{"compound": "ordered Zr0.5Ti0.5Li", "space_group": "Imma", "method": "PW91", "cell volume per atom [Å3/atom]": 20.0}
{"compound": "PdTe2 (palladium ditelluride)", "system": "(10-10)-oriented film, ≈10 Å thick, Te → Se substitution at the outermost Te sites", "method": "GGA-PBEsol", "work function [eV]": 5.29}
{"compound": "Hg2CdZnS3Se", "space_group": "Pmm2", "method": "r²SCAN", "Hill shear modulus [GPa]": 17.97, "E_Hill [GPa]": 49.02, "maximum zone-centre vibrational frequency of the computational cell [cm-1]": 301.9, "mixing energy relative to Cd2Hg2S3Se and Zn2Hg2S3Se in the Pmm2 structure [meV/atom]": 3.210, "Hill-averaged Poisson ratio": 0.364, "speed of sound (longitudinal, polycrystalline) [km s⁻¹]": 3.658}
{"compound": "L12 NiFe3", "system": "(111) surface, 10.0-Å-thick slab", "method": "GGA-PBEsol", "net spin moment [μB/atom]": 1.88}
{"compound": "hexagonal close-packed ruthenium", "system": "(10-10) surface, 9.4-Å-thick slab", "method": "GGA-PBE", "N(E) within ~0.2 eV of EF [states/eV per atom]": 1.380}
{"compound": "wurtzite GaP", "space_group": "P63mc", "method": "rSCAN", "computed VBM–CBM gap [eV]": 1.80, "observed": "GaP (P63mc): band gap = 2.19 eV (nanostructure, film, 10 K, photoluminescence excitation)"}
{"compound": "SnCdPt2", "space_group": "P-6m2", "system": "neutral Sn-on-Cd antisite (Sn_Cd), 32-atom supercell, elemental reference states", "method": "GGA-PBE", "formation energy E_f [eV]": -0.89}
{"compound": "AlIn2P2As", "space_group": "P3m1", "system": "(11-20) surface, 6.1-Å-thick slab", "method": "RPBE", "remark": "doubtful: it includes the strain energy of another functional's geometry", "specific surface energy [J m-2]": 0.49}